HgS (P3121): calculated and measured properties

Volume: lab: 23.55 Å³/atom (diffraction) | calculated: DFT (PBEsol) 20.59 Å³/atom; PET-OMAD-S (machine-learned potential) 20.39 Å³/atom; optB88-vdW 21.97 Å³/atom; SevenNet-l3i5 (machine-learned potential) 22.1 Å³/atom; DFT (PBE) 21.03 Å³/atom; LAK 23.36 Å³/atom; BLYP 22.74 Å³/atom; r2SCAN+D3(BJ) 21.05 Å³/atom; HSE06 hybrid DFT 27.29 Å³/atom; SevenNet-0 (machine-learned potential) 22.65 Å³/atom; DFT-LDA 19.96 Å³/atom; rev-vdW-DF2 21.33 Å³/atom
Bulk modulus: lab: 19.4 GPa (powder, high-pressure X-ray diffraction to 20 GPa) | calculated: DFT (PBEsol) 67.02 GPa
Highest zone-center phonon (calculated without LO-TO splitting): lab: 347.6 cm⁻¹ (cinnabar, powder, Raman spectroscopy); 342 cm⁻¹ (Raman and infrared spectroscopy) | calculated: DFT (PBEsol) 223.7 cm⁻¹
Lattice constant a: lab: 4.16 Å (cinnabar); 4.146 Å (cinnabar) | calculated: DFT (PBE) 3.965 Å; r2SCAN+D3(BJ) 3.897 Å; DFT (PBEsol) 3.874 Å
Band gap: lab: 2.0 eV | calculated: r2SCAN meta-GGA 0.00 eV; r2SCAN+D3(BJ) 0.00 eV; DFT (PBEsol) 0.00 eV; BLYP 0.00 eV; PBE+D3(BJ) 0.00 eV; rev-vdW-DF2 0.00 eV; WC 0.00 eV; DFT (PBE) 0.00 eV; TPSS 0.00 eV; LAK 0.00 eV; DFT-LDA 0.00 eV; optB88-vdW 0.00 eV; revPBE 0.00 eV; HSE06 hybrid DFT 2.86 eV
Lattice constant c: lab: 9.497 Å (cinnabar); 9.546 Å (α (cinnabar), X-ray diffraction); 9.5 Å (cinnabar) | calculated: DFT (PBEsol) 9.508 Å; r2SCAN+D3(BJ) 9.6 Å; DFT (PBE) 9.767 Å